At the PBEsol level, β-trisilicon tetranitride [P6<sub>3</sub>/m, hexagonal] (-1.2% isotropic strain within the (0001) plane) shows a volume of 10.3 Å³ per atom. Experimentally, unstrained Si3N4 (P63/m) has a volume of 10.39 Å³/atom (150 K, diffraction).
At the PBE+D3(BJ) level, TiZrTe4 [P2/m] (at 4 GPa) shows a volume of 24.5 Å³ per atom.